Computed values

Compound  Symmetry  Case  observed  Theory  Result
AgGaTeI2  Cm  -  -  HSE  calculated direct gap Eg^dir 2.50 eV; calculated band gap including spin-orbit coupling 2.19 eV
CuPO4  P2_1/c  NSP calculation  -  HSE  calculated direct gap Eg^dir 2.20 eV; crystallographic density Dx 3.76 g cm⁻³
AgTiNbO5  Cm  -  -  r²SCAN  calculated direct gap Eg^dir 2.20 eV
InTaF8  P-3  -  -  r2SCAN+rVV10  calculated direct gap Eg^dir 5.51 eV
TeSe2  C2  -  -  HSE  calculated direct gap Eg^dir 1.25 eV
V2O5  C2/c  -  V2O5 (Pmmn): smallest direct gap = 2.3 eV (powder, diffuse reflectance)  HSE  calculated direct gap Eg^dir 2.98 eV
Ba2LaGaS5  Pnma  -  -  r²SCAN  calculated direct gap Eg^dir 1.83 eV
MgCdSi2As4  I-4  -  -  HSE  calculated direct gap Eg^dir 1.91 eV; crystallographic density Dx 4.32 g cm⁻³; formation energy ΔEcp relative to the most competing phases -2 meV atom⁻¹
K2Pb2O3  I2_13  -  -  HSE  calculated direct gap Eg^dir 2.36 eV
SrBiCoSbO6  R3  -  -  r2SCAN+U  calculated direct gap Eg^dir 2.92 eV
BaCu3NbO5  P-1  -  -  r²SCAN  calculated direct gap Eg^dir 0.66 eV
BiNbO3  F-43m  -  -  r2SCAN+rVV10  calculated direct gap Eg^dir 0.82 eV